Simulation summary

At the DFT-PBE level, FeNiB2 in Pmn2_1 shows a length of lattice vector a of 3.075 angstrom, a unit cell dimension b of 5.195 angstrom, a lattice parameter c of 3.960 angstrom, a D_calc of 7.149 g/cm^3, a mean NN distance of 1.966 angstrom and a separation of the closest pair of atoms of 1.846 angstrom. In experiments on CoTe2 (Pnnm), a = 5.318, b = 6.319, c = 3.886 Å (single crystal, 293 K, single-crystal X-ray diffraction, on the paper's own axes). According to DFT-PBE, marcasite-type CoTe2 has a length of lattice vector a of 5.344 angstrom, a unit cell dimension b of 6.297 angstrom and a lattice parameter c of 3.920 angstrom. At the DFT-PBEsol level, HfWFe4 in P6_3mc (remark: doubtful) shows a length of lattice vector a of 4.705 angstrom, a lattice parameter c of 7.785 angstrom, a D_calc of 13.03 g/cm^3, a mean NN distance of 2.460 angstrom and an average distance d_avg from W to the 16 nearest atoms of 2.800 angstrom. According to DFT-r2SCAN, Cl substituting for S in CdZnSSe in P3m1 (1 in 9) has a length of lattice vector a of 4.093 angstrom, a lattice parameter c of 6.778 angstrom, an average distance from the impurity site to the 4 nearest atoms of 2.768 angstrom and an atomic volume change ΔΩ/Ω0 of 2.546 %. At the DFT-PBEsol level, the Zn_Fe defect (next to 8 Fe) in Fe9Co7 in Pm-3m (1 in every 18 substituted) shows a length of lattice vector a of 5.609 angstrom, an average distance from the impurity site to the 8 nearest atoms of 2.470 angstrom and an atomic volume change ΔΩ/Ω0 of 0.454 %. At the DFT-PBEsol level, TiTaSi4 in F222 shows a length of lattice vector a of 4.781 angstrom, a unit cell dimension b of 8.244 angstrom and a lattice parameter c of 8.563 angstrom. At the DFT-PBEsol level, In2GaPAs2 in P3m1 shows a length of lattice vector a of 4.154 angstrom and a lattice parameter c of 10.23 angstrom. According to DFT-PBEsol, TiCoNiSi6 in P3m1 has a length of lattice vector a of 3.661 angstrom and a lattice parameter c of 10.74 angstrom.